Simulation summary

According to DFT-PBE, the (001) surface plane of alpha-F₂Pb (space group Pnma, No. 62) (t_film = 11.5 Å) has an IP of 6.55 eV. According to DFT-HSE06, a thin (112̄0)-oriented layer of ordered InP₀.₅Sb₀.₅ (roughly 9 Å in thickness, a {110} face of the cubic parent, outermost antimony substituted with bismuth) has an IP of 4.93 eV. According to DFT (LDA), the (110) surface plane of cubic InN (space group F4̄3m, No. 216) (t_film = 7.1 Å) has an IP of 5.61 eV. At the DFT-r2SCAN level, the (110) surface plane of cubic AlH₄Li (space group P4̄3m, No. 215) (t_film = 5.7 Å) shows an IP of 7.44 eV. In the lab, GaS (P63/mmc) shows an ionisation energy of 6.5 eV. At the DFT (LDA) level, a sheet of GaS (space group P63mc) (2 layers) shows an IP of 6.09 eV. According to DFT-PBE, the (110) surface plane of orthorhombic S₄SnZr (space group Imma, No. 74) (t_film = 10.2 Å) has an IP of 6.19 eV. At the revPBE level, the (112̄0) surface plane of rhombohedral CSc₂Se (space group R3̄m, No. 166) (t_film = 7.0 Å) shows an IP of 3.67 eV. At the RPBE level, the (111) surface plane of diamond (C) (H-terminated 6.2 Å slab) shows an IP of 3.72 eV. According to PBE+D3(BJ), a thin (112̄0)-oriented layer of Cd₂Sb₂Sr (ca. 9 Å thick) has an IP of 3.91 eV. According to PBE+D3, a freestanding sheet of AlGa₅Se₆ (remark: doubtful) has an IP of 5.75 eV. At the PBE+D3(BJ) level, the (010) surface plane of monoclinic Ga₂InN₃ (space group Cm, No. 8) (t_film = 10.0 Å) shows an IP of 5.16 eV. According to HSE06@PBE, a freestanding sheet of rhombohedral Bi₂S₃ (space group R3̄m, No. 166) (layer count 1) has an IP of 6.79 eV. In the lab, AlSb (phase not stated) shows an ionisation energy of 5.22 eV (photothreshold). According to rSCAN, the (112̄0) surface plane of wurtzite AlSb (t_film = 8.7 Å) has an IP of 5.35 eV. According to r2SCAN+rVV10, the neutral point defect V(Te) (next to 2 Bi and 1 Sb) in a sheet of Bi₂Sb₂SeTe₅ (supercell size: 20 atoms) (remark: doubtful) has an IP of 4.87 eV. At the DFT-PBE level, a sheet of HfS2 shows an IP of 6.40 eV. At the BLYP level, the (010) surface plane of monoclinic AlGaIn₂P₄ (space group Cm, No. 8) (t_film = 10.0 Å) shows an IP of 5.12 eV. At the DFT-PBEsol level, the (100) surface plane of tetragonal In₃ScTe₄ (space group I4̄2m, No. 121) (t_film = 4.1 Å) shows an IP of 4.99 eV. According to DFT (LDA), the (110) surface plane of cubic CsKO (space group F4̄3m, No. 216) (t_film = 11.7 Å) has an IP of 2.53 eV. According to DFT (LDA), the neutral point defect V(S) (site 2 of 4) in a sheet of Mo₃S₄Se₂ (supercell size: 27 atoms) has an IP of 5.69 eV. At the DFT-PBEsol level, the (100) surface plane of tetragonal AlGaO₆W (space group P4̄2₁m, No. 113) (t_film = 4.6 Å) shows an IP of 7.58 eV. According to HSE06@PBE, the (100) surface of GaAlN2 (space group Pmn21) (4.8 Å film) has an IP of 6.33 eV. As measured, the (110) surface of InP (F-43m) has an ionisation energy of 5.69 eV (zincblende, (110) face, 300 K, photoemission). According to DFT-PBE, the (110) surface of zinc-blende InP (space group F-43m) (8.4 Å film) has an IP of 5.24 eV. According to DFT-PBEsol, the (101̄0) surface plane of hexagonal AlInO₃ (space group P6₃/mmc, No. 194) (t_film = 11.3 Å) has an IP of 5.65 eV. In experiments on PbS (Fm-3m), the ionisation energy is 5 eV (photoemission threshold). According to vdW-DF-C09, the (001) surface plane of galena (PbS) (t_film = 14.8 Å) has an IP of 4.41 eV. According to DFT-PBEsol, a freestanding sheet of monoclinic ordered Hf₀.₅Ti₀.₅S₂ (space group P2/m, No. 10) (2-layer) has an IP of 6.09 eV. According to DFT (LDA), the (101) surface plane of tetragonal BrClTi (space group P4/nmm, No. 129) (t_film = 10.8 Å) has an IP of 4.32 eV. At the DFT-PBE level, the (110) surface plane of orthorhombic S₄SnTi (space group Imma, No. 74) (t_film = 12.5 Å) shows an IP of 5.96 eV. According to DFT-PBE, the (110) surface plane of cubic Cs₂F₆FeTl (space group Fm3̄m, No. 225) (t_film = 6.6 Å) has an IP of 5.44 eV. At the DFT-HSE06 level, the (100) surface of tetragonal WO3 (space group P4/ncc) (5.2 Å film) shows an IP of 9.49 eV. According to revPBE, a (001) film of AlN (about 10 Å thick) has an IP of 4.63 eV. At the DFT-r2SCAN level, the (112̄0) surface plane of trigonal AsIn₃P₂ (space group P3m1, No. 156) (t_film = 6.2 Å) shows an IP of 5.33 eV. As measured, the (10-10) surface of OZn (P63mc) has an ionisation energy of 7.82 eV ((10-10) face). According to LDA+U, the (101̄0) surface plane of wurtzite OZn (space group P6₃mc, No. 186) (t_film = 5.6 Å) has an IP of 6.68 eV.